DFT results

AgCu5 (space group P4/mmm), at 20 GPa; rev-vdW-DF2; volume per atom 11 Å^3/atom
hR24-tungsten triboride; vdW-DF; volume per atom 9 Å^3/atom
TaNbPt10 (space group C2/m); PET-OMat-S (machine-learned potential); volume per atom 16 Å^3/atom
Pt4NbW3 (space group I4/mmm); r²SCAN+D3(BJ); volume per atom 15 Å^3/atom
Ba3Sc2ZrO9 (space group P-3m1); MACE-MPA-0 (machine-learned potential); volume per atom 15 Å^3/atom
NbAg4 (space group I4/m); HISS; volume per atom 17 Å^3/atom
orthorhombic cesium lead tribromide; r²SCAN; volume per atom 38 Å^3/atom [experiment: volume = 39.83 Å³/atom (diffraction)]
InGa6AlN8 (space group P-42m); PBEsol; volume per atom 12 Å^3/atom